Simulation summary

cubic intermetallic V$_3$Ir (Pm$\bar{3}$n), on the lattice of Ti3Ir by r2SCAN -> calculated band gap E$_g$ 0.00 eV; vs measured: unstrained V3Ir (A15, Pm-3n): band gap = 0 eV (a metal, no gap)
tetragonal ordered Sn$_{0.5}$Ge$_{0.25}$Si$_{0.25}$ (P$\bar{4}$m2) by RPBE (remark: without LO-TO splitting) -> highest Γ-point phonon frequency 312 cm^-1
NbMo2Al (P4/mmm) by r2SCAN -> calculated band gap E$_g$ 0.00 eV
cubic intermetallic CuZn (Fd$\bar{3}$m) by PBEsol (remark: without LO-TO splitting) -> highest Γ-point phonon frequency 213 cm^-1
cubic Li$_3$Sb (lithium antimonide) (Fm$\bar{3}$m), +1.8% shear strain between [001] and [110] by r2SCAN -> calculated band gap E$_g$ 1.10 eV; vs measured: unstrained Li3Sb (β, Fm-3m): band gap = 1.25 eV
C15 LaRh2 (Fd-3m) by PBEsol -> λ 0.305, mean free path of electrons at 300 K 6.749 nm
B2 LuAu (Pm$\bar{3}$m) by PBE -> mean atomic volume 22.0 Å³ per atom; vs measured: volume = 21.35 Å³/atom (diffraction)
cubic BAs (F-43m), +2% biaxial strain in the (001) plane by PBEsol -> harmonic mean of the directional hole effective masses 0.217 m_0, isotropic shear modulus μ (Hill approximation) 122.0 GPa, isotropic Young's modulus in the Voigt–Reuss–Hill (VRH) scheme 275.9 GPa, E$_{strained}$ − E$_{unstrained}$ 10.04 meV/atom, average in-plane stress (tensile positive) 5.780 GPa; vs measured: unstrained BAs (cubic, F-43m): shear modulus = 128 GPa, Young's modulus = 388 GPa (single crystal)
tetragonal VMoC (vanadium molybdenum carbide) (I$\bar{4}$m2) by LDA -> formation enthalpy -0.24 eV atom⁻¹
TiNbC (P3m1) by PBEsol (remark: without LO-TO splitting) -> highest Γ-point phonon frequency 633 cm^-1
trigonal Li$_2$ZrN$_2$ (lithium zirconium nitride) (P$\bar{3}$m1), -1% uniaxial strain along [11-20] by HSE06@PBE -> calculated smallest direct gap 3.634 eV
In2Si2O7 (C2/m) by PET-OMAD-S (machine-learned potential) -> isotropic shear modulus μ (Hill approximation) 61.30 GPa, isotropic Young's modulus in the Voigt–Reuss–Hill (VRH) scheme 162.8 GPa, maximum zone-centre vibrational frequency of the computational cell 1126 cm^-1, Poisson's ratio (Hill) 0.328, polycrystalline longitudinal sound velocity 6.934 km/s, polycrystalline shear wave velocity 3.507 km/s